CoPtPd2 intermetallic [No. 119] was studied in PBEsol, where its elastic constant C12 equals 197.8 GPa, its elastic constant C13 equals 184.0 GPa, its elastic constant C33 equals 309.7 GPa, its elastic constant C44 equals 121.5 GPa, its largest spin moment on one atom equals 2.048 μB and its Poisson's ratio (Hill average) equals 0.322.
Within B3PW91, ScB3N4 [Amm2] (Imm2 order) is found to have a median energy of the optical transitions of 8.502 eV.
TiSiO4 [No. 65] was studied in MACE-MPA-0 (machine-learned potential) (remark: without LO-TO splitting), where its highest zone-center phonon frequency equals 833 cm⁻¹.
Within optB88-vdW, NbSi [Amm2] (remark: doubtful: it includes the strain energy of another functional's geometry) is found to have a formation energy of -0.2 eV per atom.
Within GW (G₀W₀@r2SCAN), the sodium lithium scandium sulfide NaLiSc2S4 [No. 156] (P = 8 GPa) is found to have a calculated band gap of 2.8 eV.
Within r²SCAN, the titanium platinum nickel germanide Ti5Pt4NiGe5 [No. 160] (P = 3 GPa) is found to have a hole mass (harmonic mean over directions) of 0.746 m_e.
Within SevenNet-l3i5 (machine-learned potential), Heusler Co2FeSi is found to have a volume of 11 Å³ per atom.
MgSc2Rh intermetallic [No. 123] (in the unit cell of MgSc2Co) was studied in LDA (remark: doubtful), where its mean Fermi velocity equals 2.882 10⁵ m/s.
Within PBEsol, SrSiVBiO8 [No. 143] is found to have a formation energy of -2.0 eV per atom.
Within HLE17, HfOSe [No. 129] is found to have a calculated smallest direct gap of 1.384 eV.
Within TASK, C24H12Cl6 [No. 2] (remark: doubtful) is found to have a mean electron effective mass of 2.81 electron masses.
In2PbZnCl6 [R-3] was studied in r²SCAN, where its hole mass (harmonic mean over directions) equals 1.803 m_e.
the nickel vanadium oxide NiVO4 [No. 12] (under uniaxial strain of +1.5% in the [010] direction) was studied in PBEsol, where its density of states within about 0.4 eV of the Fermi level equals 0.373 states/eV per atom, its spin polarisation near the Fermi level equals 21.26 % and its largest spin moment on one atom equals 0.292 μB.
Within BEEF-vdW, Sr2Zn3Cd5 [P-4m2] is found to have a formation energy of -0.2 eV per atom.
Within mBEEF, the calcium iron molybdenum oxide Ca2FeMoO6 [No. 225] is found to have a density of states within about 0.2 eV of the Fermi level of 0.164 states/eV per atom, a spin polarisation near the Fermi level of -100 % and a largest spin moment on one atom of 3.938 μB. Experiment gives Ca2FeMoO6 (P21/c) an ordered moment of 4 μB (for Fe, neutron diffraction).
Within HSE06, Li2HgSiS3Se [No. 9] is found to have a volume of 22 Å³ per atom.
Within BLYP, the barium strontium cobalt selenide Ba2SrCoSe6 [No. 225] is found to have a density of states within about 0.2 eV of the Fermi level of 1.235 states/eV per atom, a spin polarisation near the Fermi level of -34.42 % and a largest spin moment on one atom of 0.431 μB.
Sn2Ge2SeTe3 [Cm] was studied in PBEsol, where its volume equals 28 Å³ per atom.
Within BLYP, cubic BaZrO3 (P4/mbm before relaxation) is found to have a formation energy of -3.4 eV per atom. As measured, it has a formation enthalpy of -1780 kJ/mol (298 K, Barin's thermochemical tables).
the zirconium titanium carbide ZrTiC [No. 160] was studied in PBEsol, where its formation energy equals -0.7 eV per atom.
Within r²SCAN, Cu5Zn2Ga [I4/mmm] is found to have a volume of 12 Å³ per atom.
MoPO5 [No. 15] (P = 4 GPa) was studied in HSE06, where its calculated band gap equals 0.6 eV.
Within TPSSh, InGaAl2N3P [No. 46] (remark: doubtful: it includes the strain energy of another functional's geometry) is found to have an energy relative to the Cm order of 14.46 meV/atom.
Within PBEsol, the potassium indium bismuth bromide K2InBiBr6 [No. 146] is found to have a lowest optical phonon at the zone centre (negative if imaginary) of 36.59 cm⁻¹.
Within PET-OMat-S (machine-learned potential), NaBaAgTiS4 [No. 82] is found to have a formation energy of -1.3 eV per atom.
MnP-type PdSn (under uniaxial strain of +0.8% in the [010] direction) was studied in PET-MAD-S 1.6 (machine-learned potential), where its volume equals 20 Å³ per atom. In the lab, unstrained PdSn (Pnma) shows a volume of 18.74 Å³/atom (diffraction).
Within rVV10, the zirconium platinum sulfide ZrPtS4 [No. 10] (+1% [001] uniaxial strain, lateral dimensions fixed) is found to have a calculated band gap of 0.6 eV.
VZrCN [No. 160] (under uniaxial strain of +0.5% in the [0001] direction) was studied in r²SCAN, where its mean transverse strain equals -0.119 %.
Within rev-vdW-DF2, Sc2MgGeO5 [No. 156] is found to have a formation energy of -2.8 eV per atom.
Within PBEsol+D3(BJ), C22H12S2 [No. 4] (+3% [010]/[100] shear strain) (remark: doubtful: the cells may differ in a second way, such as a distortion that only some of them made, so their differences needn't come from the stated change) is found to have a mean electron effective mass of 1.66 electron masses.
Within PBEsol, Sc2VPO8 [No. 38] is found to have a calculated smallest direct gap of 3.071 eV. As measured, ScV0.5P0.5O4 (alloy, I41/amd) has a band gap of 3.46 eV (295 K, diffuse reflectance).
MgZr3Ir2NiIn2 [Amm2] was studied in rVV10 (remark: doubtful: it includes the strain energy of another functional's geometry), where its formation energy equals -0.5 eV per atom.